Calculated properties

| Formula | Symmetry | System | expt. | Functional | Remark | Result |
|---|---|---|---|---|---|---|
| nickel tungsten oxide (NiW2O7) | P2_1 | - | - | r2SCAN+U+rVV10 | - | energy of formation -1.94 eV/atom |
| Cu2GeMgSe4 | Pc | (230) surface | - | r2SCAN+rVV10 | - | surface energy 0.54 J/m2 |
| In5BiSb3As | R3m | (10-11) surface | - | r2SCAN+rVV10 | - | surface energy 0.51 J/m2 |
| AsFO4V | C2/c | - | - | r2SCAN+U+rVV10 | - | energy of formation -2.00 eV/atom |
| NiO4Se2Ta2 | C2/c | - | - | r²SCAN | - | volume 15.6 Å³/atom |
| sodium chromium oxide (NaCr3O8) | P2_1/c | - | - | r2SCAN+U | - | volume 13.1 Å³/atom |
| yttrium rhodium platinum germanide (Y4RhPt6Ge6) | Im-3m | - | - | the RPA on formation and cohesion (on r2SCAN's orbitals) | - | formation energy by the RPA -1.01 eV per atom; cohesive energy by the RPA 5.69 eV per atom |
| GeLi2S3 | Cc | - | - | r2SCANh | - | energy of formation -1.05 eV/atom |
| iron cobalt arsenide (FeCoAs2) | P2_1/m | - | - | r²SCAN | - | energy of formation -0.13 eV/atom |
| Hg3Cd4Te6I2 | Cm | - | - | r2SCAN+rVV10 | - | shear modulus 10 GPa; Young's modulus 26 GPa |
| magnesium gallium oxide (Mg2Ga2O3) | Cm | - | - | r²SCAN | - | calculated band gap 0.00 eV |
| molybdenum fluoride (MoF4) | R-3 | - | - | r2SCAN+U+rVV10 | - | largest atomic moment 0.97 μB; magnetisation 0.00 T; lead of parallel spins over the best other order -36 meV per magnetic atom |
| lutetium yttrium rhodium boride (LuYRh8B8) | P-4m2 | - | - | PBEsol+DMFT at 600 K with a fixed double counting, paramagnetic | - | paramagnet's gap by DMFT 0.0 eV; mass enhancement by DMFT 1.07; electronic heat capacity coefficient γ by DMFT, per formula unit 21.9 mJ/(mol K²); largest instantaneous local moment along one axis by DMFT 1.27 μB; paramagnet's largest lasting local moment along one axis by DMFT 0.04 μB |
| titanium iron germanide (TiFeGe) | Pnma | - | - | r²SCAN | - | largest atomic moment 2.48 μB; magnetisation 0.55 T; size of the spin polarisation at Fermi level 43 %; lead of parallel spins over the best other order 44 meV per magnetic atom |
| lanthanum cobalt fluoride (LaCo2F7) | P2_1/c | - | - | r2SCAN+U | - | volume 12.1 Å³/atom |
| barium vanadium arsenide (Ba2V5As5) | I4/m | double counting: fixed, bands: pbesol, kelvin: 600 | - | PBEsol+DMFT at 600 K with a fixed double counting, paramagnetic | - | paramagnet's gap by DMFT 0.0 eV; mass enhancement by DMFT 1.46; electronic heat capacity coefficient γ by DMFT, per formula unit 29.7 mJ/(mol K²); paramagnet's largest lasting local moment along one axis by DMFT 0.48 μB; largest instantaneous local moment along one axis by DMFT 1.94 μB |
| MoP2S2 | P-3m1 | - | - | r2SCAN+rVV10 | - | volume 19.3 Å³/atom |
| silver chromium silicide (Ag2CrSi) | P4/nmm | - | - | r²SCAN | the magnetic order is undecided | net moment 0.06 μB/atom |
| barium zirconium oxide (BaZrO2) | Pma2 | - | - | r²SCAN | - | net moment 0.00 μB/atom |
| strontium gallium telluride (Sr2Ga2Te5) | Pna2_1 | - | - | r²SCAN | - | density 5.01 g/cm³; energy above competing phases 35 meV/atom; cohesive energy 3.40 eV/atom |
| iron aluminum rhodium oxide (FeAlRh2O6) | R3 | - | - | r2SCAN+U | - | volume 10.0 Å³/atom |
| Mn5Co2Al | Pmn21 | - | - | r²SCAN | - | density 6.68 g/cm³; energy above competing phases 30 meV/atom; cohesive energy 3.87 eV/atom; states at Fermi level 0.43 per eV per atom |
| strontium cobalt nitride (SrCoN) | Cmcm | - | - | HSE06 | - | net moment 0.00 μB/atom |
| Ni3ZnAs2 | P6/mmm | - | - | r²SCAN | - | net moment 0.00 μB/atom |
| neodymium iron telluride (NdFeTe3) | Pnma | - | - | HSE06+D3 | - | density 7.57 g/cm³ |
| FeGa | Pm-3m | no spin | FeGa (R-3m): volume = 13.33 Å³/atom (diffraction) | r²SCAN | - | volume 11.6 Å³/atom |
| ytterbium bromide (YbBr2) | P-3m1 | - | YbBr2 (Pnnm): volume = 33.46 Å³/atom (diffraction) | r2SCAN+rVV10 | - | volume 31.4 Å³/atom |
| BiAl3Te3 | R-3m | - | - | r2SCAN+rVV10 | - | net moment 0.00 μB/atom |
| Ga2GeMgO6 | C2/c | - | - | r²SCAN | - | energy of formation -2.21 eV/atom |
| manganese iron antimonide (Mn4Fe3Sb3) | R3m | - | - | r2SCAN+rVV10 | - | volume 17.4 Å³/atom |
| strontium lanthanum tantalum oxide (Sr2LaTaO6) | P2_1 | - | - | r²SCAN | - | net moment 0.00 μB/atom |
| PaSb | R-3m | - | - | r2SCAN+rVV10 | - | shear modulus 40 GPa; Young's modulus 103 GPa |